{"formula": "β-LiPb", "sg": "Pm-3m, no. 221", "xc": "r²SCAN", "volume [Å³/atom]": 22.3, "experiment": "volume 21.84 Å³/atom (diffraction)"}
{"formula": "trigonal Cd5S3Se3Zn", "sg": "P3m1, no. 156", "case": "-0.5% biaxial strain in the (0001) plane", "xc": "DFT-LDA", "volume [Å³/atom]": 24.3}
{"formula": "hexagonal CuNi", "sg": "P-6m2, no. 187", "xc": "PBE+SOC", "remark": "doubtful", "net magnetic moment [μB/atom]": 0.00}
{"formula": "monoclinic ordered GeS0.25Se0.25Te0.5", "sg": "C2/m, no. 12", "case": "at 3 GPa", "xc": "DFT-LDA", "volume [Å³/atom]": 21.5}